{"formula": "TiCr2C2Cl2", "sg": "P-3m1", "xc": "r²SCAN+rVV10", "magnetic moment [μB/atom]": 0.00}
{"formula": "Ca(ClO4)2", "sg": "#119", "xc": "r²SCAN+rVV10", "volume [Å³/atom]": 13.3, "experiment": "Ca(ClO4)2 (Pbca): volume 13.46 Å³/atom (295 K, diffraction)"}
{"formula": "GeP", "sg": "#12", "xc": "r2SCAN", "B_0 [GPa]": 18}
{"formula": "ZnCr2F6", "sg": "P21/c", "xc": "r2SCAN", "current spin polarization P (maximized over direction) [%]": 0.0, "largest altermagnetic splitting between spin-up and spin-down bands [eV]": 0.00, "mean altermagnetic spin-splitting energy ⟨ΔE⟩ [eV]": 0.000, "energy of the lowest non-altermagnetic order relative to the lowest altermagnetic order [meV per magnetic atom]": -2.0}
{"formula": "Pb2BrCl3", "sg": "Pmn21", "xc": "a fit to the RPA's screening (on r²SCAN's bands)", "inverse screening length [Å⁻¹]": 1.22}
{"formula": "C15 HfNi2", "sg": "#227", "xc": "r2SCAN", "shear elastic modulus [GPa]": 94.8, "tensile modulus [GPa]": 245}
{"formula": "EuIBr", "sg": "#62", "xc": "r²SCAN+rVV10", "shear elastic modulus [GPa]": 17, "tensile modulus [GPa]": 43}
{"formula": "TaO2Cl2", "sg": "P-1", "xc": "evGW0", "calculated energy gap [eV]": 4.11}